Calculated properties

Within PBEsol, Nb$_{3}$W$_{5}$ (P4/mmm) is found to have a V/N of 16.3 Å^3/atom.
Within PBEsol, MgMoN$_{2}$ (P6$_{3}$/mmc) (+0.8% biaxial strain in the (11-20) plane) is found to have a V/N of 9.7 Å^3/atom. Measurements on unstrained MgMoN2 (P63/mmc) find a volume of 9.68 Å³/atom (298 K, diffraction).
orthorhombic InVO$_{4}$ was studied in LDA, where its V/N equals 13.2 Å^3/atom. In the lab, it shows a volume of 13.53 Å³/atom (diffraction).
TiZnBi (I4/mmm) was studied in HISS+SOC, where its V/N equals 20.2 Å^3/atom.
Ca$_{3}$AgAl$_{3}$Sn$_{2}$ (P$\bar{6}$2m) was studied in PBEsol, where its V/N equals 22.8 Å^3/atom.
Within MACE-MPA-0 (machine-learned potential), gamma-PbGe$_{4}$O$_{9}$ is found to have a V/N of 13.2 Å^3/atom. When it is measured, the volume is 12.59 Å³/atom (diffraction).
MgCd$_{4}$Te$_{5}$ (I$\bar{4}$m2) (-1% biaxial strain in the (001) plane) was studied in PET-OMat-S (machine-learned potential), where its V/N equals 35.7 Å^3/atom.
Within r²SCAN, YSi2 (C2/m) is found to have a V/N of 22.0 Å^3/atom. Experiment gives YSi2 (P6/mmm) a volume of 17.53 Å³/atom (diffraction).
Ba$_{3}$Mg$_{3}$AsP$_{2}$H$_{3}$ (R3) was studied in r²SCAN, where its V/N equals 21.7 Å^3/atom.
BaSrMgB$_{2}$S$_{6}$ (Cm) (-1% biaxial strain in the (100) plane) was studied in PET-MAD-S 1.6 (machine-learned potential), where its V/N equals 21.6 Å^3/atom.
Within BEEF-vdW, TiPtS$_{2}$Se$_{2}$ (P$\bar{3}$m1) (at 6 GPa) is found to have a V/N of 18.9 Å^3/atom.
WSeTe (C2/m) (-2% biaxial strain in the (100) plane) was studied in vdW-DF-cx, where its V/N equals 23.1 Å^3/atom.
Within CHGNet 0.3.0 (machine-learned potential), Ca2Pt5AuAl4 (Cmmm) (+1.5% uniaxial strain along [001]) is found to have a V/N of 18.5 Å^3/atom.
Within PBEsol, TaRuNiZn (F$\bar{4}$3m) is found to have a V/N of 13.7 Å^3/atom.
Within PET-MAD-S 1.6+D3(BJ) (machine-learned potential), Mg$_{2}$Cd$_{2}$SSe$_{3}$ (P3m1) (+1% biaxial strain in the (11-20) plane) is found to have a V/N of 26.5 Å^3/atom.
In3AlAs2Sb2 (Cmm2) was studied in HSE06, where its V/N equals 30.1 Å^3/atom.
Within MACE-MPA-0+D3(BJ) (machine-learned potential), BaTiAs$_{2}$O$_{8}$ (P$\bar{3}$) is found to have a V/N of 14.6 Å^3/atom.
Within EAM (force field), Co2Pt2NiAl (P4mm) (remark: doubtful: it relaxed to a cell whose proportions differ from the given one's by over 8%) is found to have a V/N of 13.1 Å^3/atom.
Within PBEsol, LaAuSb$_{2}$ (P4/nmm) is found to have a V/N of 25.3 Å^3/atom. In the lab, it shows a volume of 25.66 Å³/atom (diffraction).
Within PBEsol, Na$_{2}$Sb$_{2}$STe$_{2}$Se (P1) is found to have a V/N of 28.9 Å^3/atom.
Within r²SCAN, Mg2BeHgZn2TeS5 (P1) is found to have a V/N of 21.9 Å^3/atom.
CaCuAsN (P4/nmm) was studied in r2SCAN+SOC, where its V/N equals 15.7 Å^3/atom.
Sr$_{2}$Y$_{2}$AgAuSe$_{2}$Te$_{4}$ (Amm2) was studied in HSE06, where its V/N equals 28.8 Å^3/atom.
Hf$_{3}$TiRh$_{2}$ (P4mm) was studied in PBEsol, where its V/N equals 17.4 Å^3/atom.